Simulation summary

formula & symmetry & functional & remark & formation energy [eV per atom] & experimental value \\
\hline
SrPbF4 & P4/mmm & PBE+D3(BJ) & doubtful: it includes the strain energy of another functional's geometry & -3.18 & - \\
Pb1 S6 Sn1 Ti2 & P4/mmm & DFT (PBE) & - & -0.77 & - \\
molybdenum monophosphide & F-43m & DFT (PBE) & - & 0.22 & - \\
Hf1 S6 Zr2 & P-3m1 & DFT (PBEsol) & - & -1.37 & - \\
Ir2 O5 Sr2 & P4/mmm & DFT (PBE) & doubtful: it includes the strain energy of another functional's geometry & -1.45 & - \\
ZnSnO3 & R32 & RPBE & doubtful: it includes the strain energy of another functional's geometry & -1.31 & - \\
Co1 Mn7 & Im-3m & PET-OMat-S (machine-learned potential) & - & 0.05 & - \\
Hf1 S4 Zr1 & P-4m2 & DFT (PBEsol) & - & -1.40 & - \\
Co1 Ge1 Pd1 Si1 & Pm & DFT (r2SCAN) & doubtful: it includes the strain energy of another functional's geometry & -0.37 & - \\
Ni1 Pd1 Sn2 & Pmn2$_{1}$ & LAK & doubtful: it includes the strain energy of another functional's geometry & -0.04 & - \\
In1 Nb1 O8 Ta1 Y1 & P2 & DFT (r2SCAN) & - & -3.06 & - \\
Zr6AlSiC4 & P-6m2 & DFT (PBEsol) & - & -0.86 & - \\
Ta1 Te8 Ti3 & P-3m1 & DFT (LDA) & - & -0.62 & - \\
Fe1 Ga3 La1 & P6$_{3}$/mmc & DFT (PBE) & - & -0.45 & - \\
Al3 In2 N8 Y3 & Pm & DFT (PBEsol) & doubtful: it includes the strain energy of another functional's geometry & -1.26 & - \\
Ta3Sn & Pm-3n & PET-OMat-S (machine-learned potential) & - & -0.04 & - \\
rock-salt magnesium selenide & Fm-3m & PET-MAD-S 1.6 (machine-learned potential) & - & -1.47 & formation enthalpy -293 kJ/mol (powder, tabulated experimental enthalpy) \\
Co10 Ni1 Rh5 & Pm & PET-OMat-S (machine-learned potential) & - & 0.03 & - \\
Bi4 Se3 Te1 & R-3m & DFT (LDA) & - & -0.13 & - \\
C3 Pb2 Ti1 & P3m1 & DFT (PBE) & doubtful: it includes the strain energy of another functional's geometry & 1.28 & - \\
Ag2La2Si3O10 & I4/mmm & DFT (r2SCAN) & - & -2.59 & - \\
ZnF2 & Pbcn & SevenNet-0 (machine-learned potential) & - & -2.27 & ZnF2 (P42/mnm): formation enthalpy -764.4 kJ/mol, or -2.641 eV/atom (298 K, fluorine bomb calorimetry) \\
Hg2 Pb2 S1 Se1 Te2 & Pmm2 & SevenNet-0 (machine-learned potential) & - & -0.26 & - \\
Hg6S2Se3Te & P3m1 & DFT (r2SCAN) & - & -0.20 & - \\